DFT results

Q: What does r²SCAN give for Ba2MnZn2As2O2 in I4/mmm (+0.5% biaxial strain in the (001) plane)?
A: The cell length a is 4.244 Å, the lattice constant c is 19.39 Å, the density ρ is 6.107 g cm⁻³, the mean distance to the closest neighbouring atom is 2.465 Å, the d_min(Mn–first shell) is 2.122 Å and the longest Mn–neighbour distance in the first coordination sphere is 2.122 Å.
Measurements on unstrained Ba2MnZn2As2O2 (I4/mmm) find a = 4.243, c = 19.509 Å (295 K, powder neutron diffraction).

Task: estimate the HSE06 result for CdIn4P4Se in R3m.
Answer: cell length a 4.193 Å, lattice constant c 51.79 Å, density ρ 4.893 g cm⁻³ and mean distance to the closest neighbouring atom 2.554 Å

Q: What does PBEsol give for Cs2NiBr5 in I4mm?
A: The cell length a is 7.523 Å, the lattice constant c is 10.05 Å, the density ρ is 4.229 g cm⁻³ and the mean distance to the closest neighbouring atom is 2.689 Å.

Q: What does r²SCAN give for ScMoC2 in P63/mmc?
A: The cell length a is 3.122 Å, the lattice constant c is 10.49 Å, the density ρ is 6.182 g cm⁻³ and the mean distance to the closest neighbouring atom is 2.201 Å.

Task: estimate the HSE06+D3 result for InSiTe3 in P-31m.
Answer: cell length a 7.050 Å, lattice constant c 7.302 Å, density ρ 5.555 g cm⁻³, mean distance to the closest neighbouring atom 2.561 Å, d_min(Te–first shell) 2.501 Å and longest Te–neighbour distance in the first coordination sphere 2.501 Å

Task: estimate the r²SCAN result for SrZn2F6 in C2/m (+2.4% (001) biaxial strain).
Answer: cell length a 10.43 Å, unit-cell parameter b 4.107 Å, lattice constant c 7.360 Å, density ρ 4.098 g cm⁻³, mean distance to the closest neighbouring atom 2.046 Å and d_min(Zn–first shell) 1.938 Å

Task: estimate the HSE06 result for SiC in C2/m (-2.4% uniaxial strain along [100]).
Answer: cell length a 9.862 Å, unit-cell parameter b 3.089 Å, lattice constant c 5.596 Å, density ρ 3.161 g cm⁻³, mean distance to the closest neighbouring atom 1.735 Å and d_min(Si–first shell) 1.889 Å
Experiment gives unstrained SiC (mixed 4H and 6H, P63mc) a density of 3.21 g/cm³ (ceramic, sintered with 1.5 wt% C added, about 0.6 wt% O in powder).

Task: estimate the PBEsol result for ZnTaVO6 in P1 (+1% (001) biaxial strain).
Answer: cell length a 3.775 Å, unit-cell parameter b 5.371 Å, lattice constant c 6.803 Å, density ρ 5.011 g cm⁻³, mean distance to the closest neighbouring atom 1.795 Å and d_min(Zn–first shell) 1.896 Å